First-principles data

In3AlO6 (R-3) by r2SCAN => E_f -2.19 eV/atom
NiMg7O8 (No. 123) by r²SCAN+U => E_f -2.83 eV/atom
HfCoBi (Pmma) by r²SCAN+rVV10 => E_f -0.24 eV/atom
SnGeO3 (No. 148) by r²SCAN+rVV10 => E_f -1.72 eV/atom
Zr2CoCuSn2 (I-42d) by r2SCAN => E_f -0.53 eV/atom
Mn2LaSr3O8 (No. 38) by r2SCAN => E_f -2.92 eV/atom
MoLi2O4 (No. 148) by r2SCAN => E_f -2.32 eV/atom [measured: formation enthalpy -1520 kJ/mol (298.15 K, National Bureau of Standards evaluation of thermochemical measurements)]
Sc5CuS8 (No. 216) by r2SCAN => E_f -1.96 eV/atom
Zn2SiO4 (R-3) by HSE06 => E_f -2.18 eV/atom [measured: formation enthalpy -1645 kJ/mol (willemite, 298 K)]
tolovkite (IrSbS) (P213) by r²SCAN+rVV10 => E_f -0.60 eV/atom
(CH7N4)2(C3H2N8) (No. 4) by r2SCAN => E_f -0.04 eV/atom
AlPd6V (No. 123) by PBEsol => E_f -0.48 eV/atom
TaFeMn2O6 (No. 146) by r²SCAN+U => E_f -2.39 eV/atom
kappa-AlCo3C (No. 221) by r2SCAN => E_f -0.10 eV/atom
Al2Ge2O7 (No. 15) by r²SCAN0 => E_f -2.53 eV/atom
Mn2BaO4 (No. 57) by r²SCAN+U => E_f -2.33 eV/atom